First-principles data

Task: estimate the HSE06 hybrid DFT result for NiAs-type SnCu (P63/mmc) (biaxial ε_∥ = +2%, (0001) plane) (remark: without LO-TO splitting).
Answer: maximum zone-center phonon frequency (no LO-TO splitting) 229 cm^-1

Task: estimate the r2SCAN meta-GGA result for CsAg2Cl3 (Immm) (constrained to the RbAg2Cl3 lattice) (remark: without LO-TO splitting).
Answer: maximum zone-center phonon frequency (no LO-TO splitting) 232 cm^-1

Task: estimate the r2SCAN meta-GGA result for BaMg4Ga2Sn (P4/mmm) (remark: without LO-TO splitting).
Answer: maximum zone-center phonon frequency (no LO-TO splitting) 247 cm^-1

Q: What does DFT (PBEsol) give for Ba2MnZn2As2O2 (I4/mmm) (biaxial ε_∥ = -0.5%, (001) plane) (remark: without LO-TO splitting)?
A: The maximum zone-center phonon frequency (no LO-TO splitting) is 385 cm^-1.

Task: estimate the SevenNet-l3i5 (machine-learned potential) result for Cd4Zn3S6Se (R3m) (biaxial ε_∥ = -1%, (0001) plane) (remark: without LO-TO splitting).
Answer: maximum zone-center phonon frequency (no LO-TO splitting) 312 cm^-1

Q: What does HSE06 hybrid DFT give for HfTiRu2 (Fm-3m) (-1.2% biaxial strain in the (001) plane) (remark: without LO-TO splitting)?
A: The maximum zone-center phonon frequency (no LO-TO splitting) is 247 cm^-1.

In experiments on unstrained CdO (rocksalt, Fm-3m), the highest zone-centre phonon is 262 cm⁻¹ (infrared measurements).
Task: estimate the vdW-DF3-opt2 result for wurtzite CdO (P63mc) (+3% biaxial strain in the (10-10) plane) (remark: without LO-TO splitting).
Answer: maximum zone-center phonon frequency (no LO-TO splitting) 431 cm^-1

Q: What does GFN1-xTB (tight binding) give for NbMoS3Se (P3m1) ([11-20] axis strained uniaxially by +1.5%) (remark: doubtful: it relaxed to a cell whose proportions differ from the given one's by over 8%; without LO-TO splitting)?
A: The maximum zone-center phonon frequency (no LO-TO splitting) is 363 cm^-1.